How well do first-principles methods describe C15H19IN2O4S2 (P1)?

Volume: calculated: r2SCAN+rVV10 10.31 Å³/atom | measured: 10.76 Å³/atom (193 K, diffraction)